DFT results

vanadium(III) oxyfluoride (space group No. 198); r2SCAN+rVV10; formation energy -2.91 eV per atom
SmAgSn (space group No. 186); PBE; formation energy -0.63 eV per atom
RuReO4 (space group Pc); r2SCAN; formation energy -1.44 eV per atom
Zr2Pt2BeSi (space group No. 31), NM calculation; r2SCAN; formation energy -1.06 eV per atom
RaSc2Se4 (space group Pnma); r2SCAN+rVV10; formation energy -2.10 eV per atom
Cs3AlBi2 (space group No. 72); PBE; formation energy -0.35 eV per atom
LiCrMoCl7 (space group No. 7); r2SCAN; formation energy -1.50 eV per atom
KFeO2 (space group P212121); r2SCAN+U+rVV10; formation energy -1.79 eV per atom; vs experiment: KFeO2 (Pbca): formation enthalpy -1.79 eV/atom (298 K, thermochemical tables)
CrMoOF4 (space group P-1); r2SCAN+U; formation energy -2.69 eV per atom
Zr6FeIn2 (space group No. 189); PBE; formation energy -0.24 eV per atom
Mo3B2 (space group P4/mbm); r2SCAN; formation energy -0.40 eV per atom
Sc2Pt (space group No. 140); PBE; formation energy -0.80 eV per atom
Cs5AuSe2 (space group No. 129); r2SCAN+rVV10; formation energy -1.04 eV per atom
Lu3GaO6 (space group No. 36); PBE; formation energy -3.09 eV per atom
YbPt3 (space group No. 221); PBE; formation energy -0.73 eV per atom
CsHg2F6 (space group No. 123); HSE06; formation energy -1.61 eV per atom